Computed values

| Compound | Symmetry | System | Theory | Volume [Å³ per atom] | expt. |
|---|---|---|---|---|---|
| cubic barium dichloride | - | uniaxial [001] strain of -0.75% | DFT (LDA) | 30.2 | unstrained BaCl2 (Fm-3m): volume = 32.95 Å³/atom (diffraction) |
| ordered YSc0.5In0.5N2 | R3m | - | DFT-PBEsol | 13.1 | - |
| Pd2HgAg | C2/m | (010)-plane biaxial strain: +1% | DFT-PBE | 17.4 | - |
| MnP-type FeAs | Pnma | - | DFT-PBEsol | 12.9 | volume = 13.81 Å³/atom (diffraction) |